Simulation summary

We ran DFT-r2SCAN on K₂CaFeF₇ (space group Imma) and found that its maximum spin magnetic moment on a single atom is 4.300 μ_B.
We ran DFT-r2SCAN on Mg3CoCr8O16 (space group Cm) and found that its maximum spin magnetic moment on a single atom is 2.880 μ_B.
When NaMnSb₄ (space group Pnma) is calculated with DFT-PBE, the maximum spin magnetic moment on a single atom is 3.080 μ_B.
We ran PBE+U on Ca₃Gd₄Pt₄Sn₁₃ (space group P4/m) and found that its maximum spin magnetic moment on a single atom is 6.940 μ_B.
When LiNbO3-type TiFeO₃ (at p = 5 GPa) is calculated with DFT-PBEsol, the maximum spin magnetic moment on a single atom is 3.361 μ_B. When TiFeO3 (ilmenite, R-3) at ambient pressure is measured, the ordered moment is 4 μB (for Fe).
When CuMn₂BiTe₄ (space group Cm) is calculated with DFT (LDA), the maximum spin magnetic moment on a single atom is 4.588 μ_B.
We ran PBE+U on Eu₂Pt₇In₁₆ (space group Cmmm) and found that its maximum spin magnetic moment on a single atom is 6.730 μ_B.
We ran DFT-PBE on HfNbV₂O₈ (space group C2/m) (under biaxial strain of +2.4% in the (100) plane, other dimensions fixed) and found that its maximum spin magnetic moment on a single atom is 1.467 μ_B, its energy relative to the unstrained structure is 18.46 meV per atom and its average in-plane stress (tensile positive) is 10.90 GPa.
When CdCl2-type NiCl2 (space group R-3m) (at 3 GPa) is calculated with DFT (LDA), the maximum spin magnetic moment on a single atom is 1.403 μ_B. As measured, NiCl2 (R-3m) at ambient pressure has an ordered moment of 2.11 μB (for Ni).
When MgCr₃Fe₂O₈ (space group Cm) is calculated with PBE+U, the maximum spin magnetic moment on a single atom is 4.300 μ_B.
We ran PBE+U on SrSb₂V₂O₉ (space group Aea2) and found that its maximum spin magnetic moment on a single atom is 0.000 μ_B.
We ran LDA+U on CsLiCoF₄ (space group P4/mmm) and found that its maximum spin magnetic moment on a single atom is 2.629 μ_B.
When a nanosheet of InCr₃O₄Cl₄ (in-plane εxx = εyy = +1.5%) is calculated with DFT-PBE, the maximum spin magnetic moment on a single atom is 3.121 μ_B.
When BiMnS₃ (space group C2/m) is calculated with rev-vdW-DF2, the maximum spin magnetic moment on a single atom is 2.577 μ_B.
We ran SCAN on NaFeO₂ (space group C2/m) ((100) in-plane biaxial strain of -0.5%) and found that its maximum spin magnetic moment on a single atom is 4.081 μ_B. As measured, unstrained NaFeO2 (β, Pna21) has an ordered moment of 4.2 μB (for Fe, 290 K).
When SrCo₉P₅ (space group P6₃/mmc) is calculated with DFT-PBE, the maximum spin magnetic moment on a single atom is 0.000 μ_B.
When La₂TiBiO₆ (space group R3) (at p = 2 GPa) is calculated with DFT-r2SCAN, the maximum spin magnetic moment on a single atom is 0.106 μ_B.
When MnP-type FeAs (space group Pnma) (at 10 GPa) is calculated with DFT (LDA), the maximum spin magnetic moment on a single atom is 0.729 μ_B. Experimentally, FeAs (MnP type, Pnma) at ambient pressure has an ordered moment of 0.5 μB (for Fe, double-helical magnetic order).
We ran PBE+U on K₂NiGe₂O₆ (space group C222₁) and found that its maximum spin magnetic moment on a single atom is 1.780 μ_B.
We ran DFT-r2SCAN on CsRbVF₆ (space group Cmcm) and found that its maximum spin magnetic moment on a single atom is 0.960 μ_B.
We ran PBE+U on Mn₂Cr₃O₈ (space group P6₃mc) and found that its maximum spin magnetic moment on a single atom is 4.470 μ_B.
When NaNdO₂ (space group I4₁/amd) is calculated with DFT-r2SCAN, the maximum spin magnetic moment on a single atom is 2.919 μ_B.
When V₃Fe₁₂Al (space group P-6m2) is calculated with DFT-PBE, the maximum spin magnetic moment on a single atom is 2.050 μ_B.
When Ca₂CoSn₂O₇ (space group P-42₁m) is calculated with PBE+U, the maximum spin magnetic moment on a single atom is 2.670 μ_B.
We ran DFT-r2SCAN on CrPO₅ (space group P4/n) and found that its maximum spin magnetic moment on a single atom is 1.123 μ_B.
We ran PBE+U on Li₃Ni₃MnO₈ (space group C2/m) and found that its maximum spin magnetic moment on a single atom is 3.120 μ_B.
When AgFeHf₂O₆ (space group R3) is calculated with DFT-PBE, the maximum spin magnetic moment on a single atom is 3.787 μ_B.
When Rb₂MnV₂O₈ (space group P4bm) is calculated with PBE+U, the maximum spin magnetic moment on a single atom is 2.790 μ_B.
When K₆Na₃MnSb₄ (space group P6₃/mmc) is calculated with DFT-PBE, the maximum spin magnetic moment on a single atom is 3.700 μ_B.
When alpha-Cr₂O₃ is calculated with DFT-PBEsol (remark: doubtful), the maximum spin magnetic moment on a single atom is 2.413 μ_B. In experiments on it, the ordered moment is 2.8 μB (for Cr, 4.2 K).
When Tl₂Pb₂CrO₆ (space group I4/mmm) (using the Tl₂Pb₂CuO₆ cell parameters) is calculated with DFT-PBE (remark: doubtful), the maximum spin magnetic moment on a single atom is 1.406 μ_B.
We ran mBJ on LiCrSSe (space group R3m) and found that its maximum spin magnetic moment on a single atom is 2.844 μ_B.